First-principles data

As measured, Ga1 P1 (F-43m) has a surface energy of 2.6 J/m² (single crystal, (100) face, indentation bend fracture). HSE12s predicts that the (100) facet of tetragonal Ga1 P1 (No. 136) (13.3 Å film) (remark: doubtful: it includes the strain energy of another functional's geometry) has a γ_surf of 0.57 J/m².

HSE06 predicts that the (110) surface of CdZnS2 (Pmc21) (3.4 Å film) has a γ_surf of 0.28 J/m².

PBEsol gives Mg3Zn3S5Se (Cm) a minimum optical phonon frequency ω_min at the Γ point (imaginary modes negative) of 67.25 cm-1.

mBEEF predicts that the Cd_Al defect (next to 6 Al and 8 Ni) in tetragonal Al4 Cu1 Ni2 Pt1 (No. 99) (1 in 16) has an electronic DOS in a window of about ±0.4 eV centered on the Fermi energy of 0.342 states/eV per atom.

MS0 predicts that the neutral Vac_As defect (site 1 of 5) in triclinic Al2 As5 Ga4 Sb1 (No. 1) (24-atom cell) has a computed HOMO-LUMO gap of 0.000 eV.

PET-MAD-S 1.6 (machine-learned potential) gives the (010) facet of orthorhombic C5 Hf3 Nb1 V1 (No. 44) (4.5 Å film) a γ_surf of 1.83 J/m².

r²SCAN+D3(BJ) gives a neutral H interstitial in Hf3PtSe8 (C2/m) (36-atom cell, from the pure elements) a formation energy E_f of 0.83 eV.

LDA+U+SOC gives W substituting for Mo in PrTlMo2O8 (P4/nnc) (1 in 4) (remark: doubtful) a maximum spin magnetic moment on a single atom of 1.854 Bohr magnetons.

r²SCAN+D3(BJ) predicts that the N_O defect (site 2 of 3) in orthorhombic As1 Li2 Na1 O4 (No. 31) (1 in 16) (remark: doubtful: it includes the strain energy of another functional's geometry) has an energy of substitution of 5.09 eV.

PBEsol gives the Ge_Ni defect (site 1 of 3) in monoclinic Mg1 Ni2 O4 (No. 12) (1 in 8) (remark: doubtful: the average over energy may be far from the value at the Fermi level itself, and can even change the other way) an electronic DOS in a window of about ±0.4 eV centered on the Fermi energy of 0.376 states/eV per atom.

r2SCAN gives orthorhombic Co1 Ga5 La1 Ni1 (No. 44) an electronic DOS in a window of about ±0.4 eV centered on the Fermi energy of 0.397 states/eV per atom, a Hill-averaged shear modulus GH of 54.39 GPa, a Young's modulus (Voigt–Reuss–Hill average) of 137.7 GPa, an energy relative to the composition-weighted average of LaCo2Ga5 and LaNi2Ga5 in their Immm forms of -4.709 meV atom⁻¹, a Poisson's ratio (Voigt–Reuss–Hill average) of 0.266 and a polycrystalline longitudinal sound velocity of 4.777 km s⁻¹.

MS0 gives orthorhombic Bi1 O6 Sb2 Y6 (No. 69) (remark: doubtful: it includes the strain energy of another functional's geometry) a heat of formation of -2.91 eV per atom.

In the lab, undoped Hf1 Se3 (P21/m) shows a band gap of 1.02 eV. r²SCAN+D3(BJ) predicts that the La_Hf defect in monoclinic Hf1 Se3 (No. 11) (1 in 8) has a computed largest Eg near the Fermi energy of 0.659 eV and a computed HOMO-LUMO gap of 0.000 eV.

HISS predicts that the (11-20) surface of hexagonal perovskite RbCoCl3 (P63/mmc) (6.9 Å film) (remark: doubtful: this k-mesh is coarse for a metal) has an ionisation energy of 7.83 eV.

r2SCAN gives cubic C2 Fe7 In1 (No. 225) a volume per atom of 11.6 A^3/atom.

r2SCAN gives the (100) facet of orthorhombic Fe1 Pt2 Zr5 (No. 55) (3.6 Å film) an electronic DOS in a window of about ±0.2 eV centered on the Fermi energy of 0.736 states/eV per atom.

HSE06 gives monoclinic Ca1 Cs2 S2 Se2 Zn2 (No. 12) a calculated density of 4.245 g/cm³, an avg. NN distance rNN of 2.736 Å, a lattice parameter a of 15.72 Å, a b of 4.151 Å, a cell length c of 8.345 Å and an angle β between the conventional lattice vectors a and c of 108.9 deg.

PBEsol+DMFT predicts that Cr substituting for Pt in fluorite-type PtSn2 (Fm-3m) (1 in 8) has a largest paramagnetic-state d-shell local moment at long times of 3.129 Bohr magnetons and a largest instantaneous d-electron local moment of 3.418 Bohr magnetons.

PBEsol gives TaPtAl (F-43m) (remark: without LO-TO splitting) a highest optical phonon frequency at Γ of 290 cm-1.

r2SCAN gives the neutral Al_Mn defect in tetragonal Al8 Mn4 Sc1 (No. 139) (26-atom cell, from the pure elements) (remark: doubtful: a missing or small moment may come from starting with too little spin, or none) a formation energy E_f of 0.04 eV.

RPA@r²SCAN gives orthorhombic Mg3 Ni1 O4 (No. 65) a heat of formation of -2.58 eV per atom.

HSE06 predicts that the (11-20) facet of rhombohedral Co1 La2 O6 Rh1 (No. 148) (5.6 Å film) has an electron affinity χ of 4.27 eV.

r2SCAN gives the (11-20) facet of rhombohedral Cu2 Ga1 Ni1 Sc4 (No. 166) (6.8 Å film) an avg. NN distance rNN of 2.682 Å, a slab thickness between the outermost nuclei of 5.046 Å and a minimum atomic pair distance r_min of 2.517 Å.

r²SCAN+rVV10 predicts that the (110) facet of tetragonal Cu1 Ti3 (No. 123) (8.1 Å film) has a work function of 4.12 eV.